Simulation summary

compound; space group; system; theory; remark; result; lab value
Ti3Co3NiPtAl2; Cm; -; PBEsol+DMFT; -; "largest screened d-shell local moment in the paramagnetic phase 0.585 μB; instantaneous d-shell moment (maximum over sites) 1.602 μB; quasiparticle mass renormalization 1.621"; -
Ti2NbVSi4; Pmmm; -4.5% biaxial strain in the (010) plane; r²SCAN; -; "longest Si–neighbour distance in the first coordination sphere 2.932 Å; lattice strain Δd/d_0 of the (010) planes 4.033 %"; -
LaSc3As4Se4; Pm; -; HSE06; -; V/N 21.1 Å³ per atom; -
Zn4MnSe4Te; I-4, No. 82; -; r²SCAN+rVV10; -; magnetization M 0.50 μB per atom; -
RbAlF4; P4/mbm, No. 127; -; HSE06@PBE; -; theoretical energy band gap 9.47 eV; -
Zr2MoSn2Se10; P3m1, No. 156; -; rev-vdW-DF2; -; V/N 24.5 Å³ per atom; -
Cu2PbSeTe2; Cmc2_1, No. 36; -; r²SCAN; -; "ρ_calc 6.584 g/cm^3; nearest-neighbor distance averaged over all atoms 2.519 Å; length of lattice vector a 12.92 Å; cell length b 7.320 Å; lattice parameter c 7.133 Å; average of the 4 shortest interatomic distances from the Pb site 2.920 Å"; -
Zr2Ti4TaMoGe4; I4mm, No. 107; -; optB88-vdW; -; density of states N(E) averaged over approximately E_F ± 0.4 eV 0.717 states/eV per atom; -
PbZn3SSe3; Pmm2; +0.5% uniaxial strain along [010]; r²SCAN; -; V/N 25.2 Å³ per atom; -
Cu4AlInS6; Cm, No. 8; under uniaxial strain of -1% in the [001] direction; HISS; -; theoretical energy band gap 0.00 eV; -
TiMoIr2Co4; Amm2, No. 38; -; HSE06; -; theoretical energy band gap 0.00 eV; -
SrLa2SnO6; R3, No. 146; ordering with R3 symmetry, 62% of pairs unlike; HSE06; doubtful: a label or description may not fit the structure that was computed; theoretical energy band gap 5.31 eV; -
YAlO3; Pnma, No. 62; +1% (100) biaxial strain; r²SCAN; -; "length of lattice vector a 5.279 Å; cell length b 7.450 Å; lattice parameter c 5.232 Å; ρ_calc 5.291 g/cm^3; nearest-neighbor distance averaged over all atoms 1.982 Å; distance from oxygen to the closest atom in its first coordination shell 1.910 Å"; "YAlO3 (Pnma): a = 5.329, b = 7.37, c = 5.178 Å (single crystal, single-crystal X-ray diffraction, on the paper's own axes); unstrained YAlO3 (Pnma): density 5.37 g/cm³ (298 K, Ce-activated)"
Mg3CdPbO6; R3m, No. 160; -; PET-OMat-S (machine-learned potential); -; "isotropic shear modulus μ (Hill approximation) 26.71 GPa; VRH-averaged elastic modulus E 72.31 GPa; elastic tensor component C11 115.7 GPa; elastic tensor component C12 65.42 GPa; elastic tensor component C13 58.60 GPa; elastic tensor component C33 147.0 GPa"; -
Pb2Cd2SnSe5; P-1, No. 2; at 1 gigapascals; r²SCAN; -; direction-averaged hole mass m_h (harmonic mean) 0.357 m_0; -
Ti2MoCo6Ni3; R3m, No. 160; -; PBEsol; -; "density of states N(E) averaged over approximately E_F ± 0.4 eV 0.983 states/eV per atom; isotropic shear modulus μ (Hill approximation) 124.7 GPa; VRH-averaged elastic modulus E 320.4 GPa; elastic tensor component C11 425.7 GPa; elastic tensor component C12 169.9 GPa; elastic tensor component C13 144.0 GPa"; -
Ni3Ag3Sn2; P4mm, No. 99; -2.4% (001) biaxial strain; r²SCAN; -; theoretical energy band gap 0.00 eV; -
CdHfN2; I4_1/amd, No. 141; at the lattice parameters of ZnHfN2; PBEsol; -; "photon energy at which the absorption coefficient reaches 10 μm⁻¹ 2.966 eV; reflectivity at 589 nm 30.15 %; optical constant n at 589 nm 3.436; optical constant k at λ = 589 nm 0.000; optical constant n at 193 nm 2.173; optical constant k at λ = 193 nm 1.514"; -
Au2InSb2; P6_3/mmc, No. 194; -; r²SCAN; doubtful; density of states N(E) averaged over approximately E_F ± 0.2 eV 0.347 states/eV per atom; -
Ir4AgCu; Amm2, No. 38; -; HSE06; -; theoretical energy band gap 0.00 eV; -
Ru3CoCu6Al2; Cm, No. 8; [010] axis strained by +4.5%, remaining dimensions unchanged; HSE06; -; magnetization M 0.35 μB per atom; -
LaRu2FeO6; R3, No. 146; +2.4% (0001) biaxial strain; HSE06; -; largest local magnetic moment (spin contribution) 4.089 μB; -
InMnGaBr6; P312, No. 149; -; LDA; -; "elastic tensor component C44 11.55 GPa; largest local magnetic moment (spin contribution) 4.163 μB; magnetocrystalline anisotropy energy E_MCA (positive favors an easy axis) 0.021 meV/atom; magnetocrystalline anisotropy constant K (K > 0 for an easy axis) 0.115 MJ/m³; orbital magnetic moment of the most magnetic element 0.025 μB; isotropic Poisson ratio (VRH) 0.336"; -
PbSnZn2Te4; P3m1, No. 156; -; HSE06; -; "ρ_calc 5.512 g/cm^3; nearest-neighbor distance averaged over all atoms 2.803 Å; length of lattice vector a 4.375 Å; lattice parameter c 17.58 Å; average of the 4 shortest interatomic distances from the Sn site 3.123 Å"; -